{"formula": "MgZn₂In₂O₆", "sg": "#160", "case": "+1% (11-20) biaxial strain", "xc": "LDA", "theoretical lowest direct bandgap [eV]": 0.921}
{"formula": "rock salt barium oxide", "xc": "r²SCANh", "theoretical lowest direct bandgap [eV]": 3.135, "experiment": "smallest direct gap 3.98 eV (NaCl type, single crystal, 2 K, direct gap at X point)"}
{"formula": "In₂AlGaS₄", "sg": "#1", "case": "with the lattice vectors of In₂AlGaSe₄", "xc": "PBE0", "theoretical lowest direct bandgap [eV]": 2.729}
{"formula": "MgIn₂SnAs₄", "sg": "#121", "case": "+0.5% (001) biaxial strain", "xc": "GGA-PBEsol", "remark": "doubtful: the gap is so narrow that the bands may be crossed or inverted", "theoretical lowest direct bandgap [eV]": 0.076}
{"formula": "aluminum niobate", "sg": "#15", "xc": "HSE", "theoretical lowest direct bandgap [eV]": 4.564}
{"formula": "PtSe6Br2", "sg": "P-1", "xc": "PBE0", "theoretical lowest direct bandgap [eV]": 2.634}
{"formula": "lead metaniobate", "sg": "#12", "case": "+1.5% (001) biaxial strain", "xc": "ωB97X", "theoretical lowest direct bandgap [eV]": 8.985}
{"formula": "CsRb₃Se₂", "sg": "#115", "xc": "HSEsol", "theoretical lowest direct bandgap [eV]": 2.639, "hole effective mass mh* harmonically averaged over directions [m_0]": 1.959, "polycrystalline shear modulus in the Voigt-Reuss-Hill approximation [GPa]": 6.58, "modulus of elasticity (Hill average) [GPa]": 17.29, "second-order elastic constant C11 [GPa]": 24.10, "second-order elastic constant C12 [GPa]": 12.49}
{"formula": "CsPbBiF₆", "sg": "#149", "xc": "HISS", "theoretical lowest direct bandgap [eV]": 5.269}
{"formula": "CdGeTeO₆", "sg": "#149", "xc": "r²SCAN0", "theoretical lowest direct bandgap [eV]": 5.784}
{"formula": "Ruddlesden-Popper Ba2SnO4", "sg": "I4/mmm", "case": "-0.8% biaxial strain in the (001) plane", "xc": "DD-RSH-CAM", "theoretical lowest direct bandgap [eV]": 6.140}
{"formula": "Bi₃SbSe₂Te₄", "sg": "#160", "case": "+0.75% axial strain in the [1-100] direction", "xc": "r²SCAN+D3(BJ)-ATM", "theoretical lowest direct bandgap [eV]": 0.699}
{"formula": "RbNaZn2As2", "sg": "P-3m1", "xc": "evGW0@PBEsol", "theoretical lowest direct bandgap [eV]": 1.018}
{"formula": "LiC₂O₂", "sg": "#12", "case": "+2% (010) biaxial strain", "xc": "HISS", "theoretical lowest direct bandgap [eV]": 4.835, "strain energy Es [meV atom⁻¹]": 2.724, "average in-plane normal stress (+ tensile, − compressive) [GPa]": 1.919}
{"formula": "antifluorite lithium telluride", "case": "-0.5% (001) biaxial strain", "xc": "HSE", "theoretical lowest direct bandgap [eV]": 4.068, "strain energy Es [meV atom⁻¹]": 0.197, "average in-plane normal stress (+ tensile, − compressive) [GPa]": -0.280}
{"formula": "sodium disulfide", "sg": "#64", "xc": "HSE", "theoretical lowest direct bandgap [eV]": 2.992}
{"formula": "Zr₃SSe₅", "sg": "#156", "case": "-1% (0001) biaxial strain", "xc": "LDA", "theoretical lowest direct bandgap [eV]": 0.838}
{"formula": "3R-copper aluminum oxide", "xc": "LDA", "theoretical lowest direct bandgap [eV]": 2.545}
{"formula": "MgZn₂O₃", "sg": "#156", "xc": "LMBJ", "theoretical lowest direct bandgap [eV]": 3.216, "experiment": "MgZn2O3 (alloy, P63mc): band gap 3.99 eV (film, optical transmission)"}
{"formula": "SrZnSi₂N₄", "sg": "#82", "xc": "MS1", "theoretical lowest direct bandgap [eV]": 2.316}
{"formula": "W₃MoSe₈", "sg": "#187", "xc": "PBE0", "theoretical lowest direct bandgap [eV]": 2.449}
{"formula": "ilmenite-type ZnSiO3", "sg": "R-3", "xc": "HSE", "theoretical lowest direct bandgap [eV]": 6.185}
{"formula": "CdSc₂SeTe₃", "sg": "#1", "xc": "LDA", "theoretical lowest direct bandgap [eV]": 1.711}
{"formula": "bismuth niobate", "sg": "#36", "case": "+2.25% strain along [010], no Poisson relaxation", "xc": "r²SCAN+D3(BJ)", "theoretical lowest direct bandgap [eV]": 3.144, "experiment": "unstrained BiNbO4 (P-1): band gap 3.36 eV (powder, diffuse reflectance)"}
{"formula": "RbAlTe₂", "sg": "#140", "xc": "SG4", "theoretical lowest direct bandgap [eV]": 1.881}
{"formula": "ScGaAl₂N₄", "sg": "#65", "case": "-1.5% axial strain in the [100] direction", "xc": "optB88-vdW", "theoretical lowest direct bandgap [eV]": 2.376}
{"formula": "selenium", "sg": "#152", "case": "strained +0.75% in shear between [11-20] and [0001]", "xc": "HSE06+D3(BJ)", "theoretical lowest direct bandgap [eV]": 1.211, "experiment": "unstrained Se (P3221): smallest direct gap 1.95 eV (at an unstated temperature)"}
{"formula": "Cd2Zn4Se4STe", "sg": "P1", "xc": "DD-r²SCANH", "theoretical lowest direct bandgap [eV]": 2.555}
{"formula": "SrLu₂S₂H₄", "sg": "#139", "case": "+0.5% axial strain in the [100] direction", "xc": "AM05", "remark": "doubtful: the gap is so narrow that the bands may be crossed or inverted", "theoretical lowest direct bandgap [eV]": 1.647}
{"formula": "Cs₂LaAgBr₆", "sg": "#225", "xc": "HSE", "theoretical lowest direct bandgap [eV]": 5.148}
{"formula": "Na₂CdZn₃AlGaS₈", "sg": "#1", "case": "with the lattice vectors of Ag₂CdZn₃AlGaS₈", "xc": "DD-RSH-CAM", "theoretical lowest direct bandgap [eV]": 4.567}
{"formula": "TlAsTe2", "sg": "R3m", "xc": "GW (G₀W₀@r²SCAN)", "theoretical lowest direct bandgap [eV]": 0.801}